DFT results

formula  symmetry  case  theory  remark  result  lab value
TiO2  Pnma  (001) surface, 9.0 Å film  GGA-PBEsol  -  surface energy 0.8 J/m2  TiO2 (rutile, P42/mnm): mean surface energy = 2.2 J/m² (calorimetry)
ordered W$_{0.375}$Mo$_{0.625}$N  Cm  manganese replacing tungsten (site 1 of 3), 1 of 6 replaced  MACE-MPA-0 (machine-learned potential)  doubtful  ΔE$_{sub}$ -0.3 eV  -
Na2MoO4  Fd-3m  neutral O vacancy, 28-atom cell  r²SCAN  -  mean outward displacement of first-shell atoms from the defect site 0.335 Å; maximum displacement of a host atom from its unrelaxed position 0.336 Å  -
WS2  P63/mmc  sheet, 1 layer  PBE+D3(BJ)  -  ionization potential 5.7 eV  WS2 (R3m): ionisation energy = 5.74 eV (film, 1 layer)
Cu4Al3  R-3m  -  DFT-LDA  -  density of states N(E) averaged over approximately E$_F$ ± 0.4 eV 0.317 states/eV per atom  -
Li$_3$Ag  Fm$\bar{3}$m  neutral silver-site vacancy, 32-atom supercell  GGA-PBEsol  -  density of states N(E) averaged over approximately E$_F$ ± 0.4 eV 0.370 states/eV per atom  -
AuS  -  (10-10) film, about 10 Å thick, with Te for the outermost S  revPBE  -  density of states N(E) averaged over approximately E$_F$ ± 0.2 eV 0.888 states/eV per atom  -
Li2ClBr  P3m1  (11-20) surface, 12.0 Å film  HSE  -  calculated band gap 6.5 eV  -
CdSnPSb  R3m  -  GGA-PBE  -  lattice parameter a 4.430 Å; c-axis lattice parameter 21.91 Å; calculated density 5.135 g/cm3; average nearest-neighbor distance ⟨d$_{NN}$⟩ 2.620 Å; minimum interatomic distance 2.503 Å  -
rock-salt chromium nitride  Fm$\bar{3}$m  (1 1 0)-oriented surface, 7.2 Å thick layer  GGA-PBEsol  not the ground state; doubtful: the cells may be in different spin or electronic states, so their differences needn't come from the stated change  vacuum work function 4.7 eV  -
Pb$_2$CdS$_2$Se  P$\bar{3}$m1  neutral native lead interstitial, 24 atoms per supercell, pure elements as reference  MACE-MPA-0 (machine-learned potential)  -  formation enthalpy 2.2 eV  -
ordered Sn$_{0.25}$Si$_{0.25}$Ge$_{0.5}$  R3m  (11$\bar{2}$0)-oriented surface, 4.2-Å-thick slab passivated with hydrogen  GGA-PBE  -  surface formation energy with respect to the bulk and H$_2$ molecules 0.251 J/m2  -
hexagonal close-packed lutetium  -  (0001)-oriented surface, 16.1 Å thick layer  CHGNet 0.3.0 (machine-learned potential)  -  surface energy 0.7 J/m2  -
Cr$_2$SbTe  P$\bar{6}$m2  (11$\bar{2}$0)-oriented surface, 4.0 Å thick layer  r²SCAN  doubtful: it includes the strain energy of another functional's geometry  surface energy 0.4 J/m2  -
BiSb$_3$STe$_3$Se$_2$  Cm  -  PBE+D3(BJ)  -  calculated density 6.515 g/cm3; average nearest-neighbor distance ⟨d$_{NN}$⟩ 2.746 Å; lattice parameter a 14.64 Å; b lattice parameter 4.089 Å; c-axis lattice parameter 9.783 Å; conventional-cell β 92.86 °  -
Pt4SSe6Te  P3m1  Cl substituting for Se (site 3 of 6), 1 in 24  r²SCAN  -  density of states N(E) averaged over approximately E$_F$ ± 0.4 eV 0.267 states/eV per atom  -